DFT results

* AlZnRhIr (#216): PBEsol (remark: doubtful) near-Fermi-level density of states (DOS, window half-width ≈ 0.4 eV) 0.319 states/eV per atom
* AgLi3I4 (#38): DSH computed minimum direct band gap 5.423 eV
* AgHgSI (Pmma), +0.8% biaxial strain in the (001) plane: LDA average electron effective mass 0.23 m_e
* ZrScP2 (#166): RPA@r²SCAN (remark: doubtful: it includes the strain energy of another functional's geometry) E_f -1.55 eV/atom
* AlTaNb (#194): PBEsol C33 383.4 GPa, C44 50.45 GPa, νH 0.333, longitudinal wave velocity of the polycrystalline aggregate 5.178 km s⁻¹, polycrystalline shear wave velocity 2.591 km s⁻¹, elastic Debye temperature θD 338.1 K
* orthorhombic calcium zirconium oxide: HSE06 optical absorption threshold at 10 per micron 5.923 eV, power reflection coefficient at 589 nm 11.28 %, refractive index n (λ = 589 nm) 2.012, optical extinction coefficient at a wavelength of 589 nm 0.000, refractive index n (λ = 193 nm) 2.800, optical extinction coefficient at a wavelength of 193 nm 0.456; vs measured: refractive index = 2.05 (orthorhombic perovskite, at 589 nm, least principal value)
* SnZrO3 (Amm2): GLLB-SC hole conductivity effective mass (directional harmonic mean) 0.668 m_e
* Ni2RhMo (#123): r²SCAN D_calc 10.49 g/cm³, ⟨dNN⟩ 2.602 Å, unit-cell edge length a 3.680 Å, length of lattice vector c 3.698 Å, average distance from the Mo site to its 12 nearest neighbors 2.606 Å
* Cu12In3Sn (P4/mmm): HSE06 volume per atom 14.3 Å³/atom
* CSi4 (#141): PET-OMAD-S (machine-learned potential) E_f 0.20 eV/atom
* copper aluminum telluride (#31): SevenNet-0 (machine-learned potential) E_f -0.32 eV/atom
* In2NiIr2CrTi2 (#115): BEEF-vdW E_f -0.33 eV/atom
* Ta2Co4Si3Ge (#38): HSE06 near-Fermi-level density of states (DOS, window half-width ≈ 0.2 eV) 0.322 states/eV per atom
* TiAl2 (Cmcm): HSE06 volume per atom 16.0 Å³/atom; vs measured: TiAl2 (Cmmm): volume = 16.09 Å³/atom (diffraction)
* Ca3Ag3BiP2 (P-6): PBEsol isotropic shear modulus μ (Hill approximation) 37.29 GPa, Hill-averaged Young's modulus 94.34 GPa, C11 114.4 GPa, C12 42.35 GPa, C13 43.40 GPa, C33 114.5 GPa
* WAs (#109), on the lattice of TaAs: PBEsol near-Fermi-level density of states (DOS, window half-width ≈ 0.2 eV) 0.691 states/eV per atom, average Fermi velocity 3.802 10⁵ m/s
* Al6Cu2NiPt (#156): revTPSS near-Fermi-level density of states (DOS, window half-width ≈ 0.2 eV) 0.196 states/eV per atom
* tantalum diselenide (#42), +2% biaxial strain in the (010) plane: r²SCAN+D3(BJ) maximum first-shell Se–neighbour separation r_max 2.611 Å, out-of-plane strain ε⊥ for the (010) orientation -0.513 %
* Fe2YSrO5 (#123): OFR2 near-Fermi-level density of states (DOS, window half-width ≈ 0.2 eV) 0.420 states/eV per atom, electron spin polarization in an energy window around EF -54.89 %, max. atomic spin moment ms 3.325 Bohr magnetons
* InScYN3 (#44), -0.75% uniaxial strain along [001]: PBEsol hole conductivity effective mass (directional harmonic mean) 0.579 m_e, strain-induced change in total energy 0.704 meV per atom, uniaxial stress (+ tensile, − compressive) -2.211 GPa
* C7H3ClN2O2 (P-1), +2.25% biaxial strain in the (001) plane: HSE06+D3 volume per atom 13.1 Å³/atom; vs measured: unstrained C7H3ClN2O2 (P-1): volume = 12.91 Å³/atom (294 K, diffraction)
* GaRuMn2 (#123), at 4 GPa: SCAN net magnetization 0.00 μB/atom; vs measured: GaRuMn2 (C1b, F-43m): saturation moment per atom = 0.1 μB (cubic film)
* Sn3Au4Sb (#139): LDA near-Fermi-level density of states (DOS, window half-width ≈ 0.2 eV) 0.449 states/eV per atom
* TaPd5Si (P4/mmm): optB88-vdW C33 258.9 GPa, C44 52.74 GPa, νH 0.373, longitudinal wave velocity of the polycrystalline aggregate 4.733 km s⁻¹, polycrystalline shear wave velocity 2.131 km s⁻¹, elastic Debye temperature θD 285.9 K
* Ru2LuBP (#63): MACE-MPA-0 (machine-learned potential) E_f -0.70 eV/atom
* Al2Ga2Sc3N7 (#160), +2.4% uniaxial strain along [11-20]: HSE06 volume per atom 10.0 Å³/atom
* CTe2 (Pnma): MVS average electron effective mass 0.83 m_e
* cadmium tin arsenide (#38): HSE06 near-Fermi-level density of states (DOS, window half-width ≈ 0.4 eV) 0.100 states/eV per atom
* IrMo (#62): r²SCAN (remark: doubtful: two programs disagree under PBEsol) refractive index n (λ = 589 nm) 4.633, optical extinction coefficient at a wavelength of 589 nm 3.580, optical extinction coefficient at a wavelength of 193 nm 2.880
* tin carbide (#156): r²SCAN+D3(BJ) E_f 0.67 eV/atom
* Ru2Co2GeSi (#99), on the lattice of Co2Ni2GeSi: PBEsol near-Fermi-level density of states (DOS, window half-width ≈ 0.2 eV) 1.216 states/eV per atom, C11 473.6 GPa, C12 424.9 GPa, C13 299.8 GPa, C33 601.6 GPa, C44 -3271 GPa
* Ag7Ga (Fmmm): TPSS (remark: doubtful: it includes the strain energy of another functional's geometry) E_f -0.02 eV/atom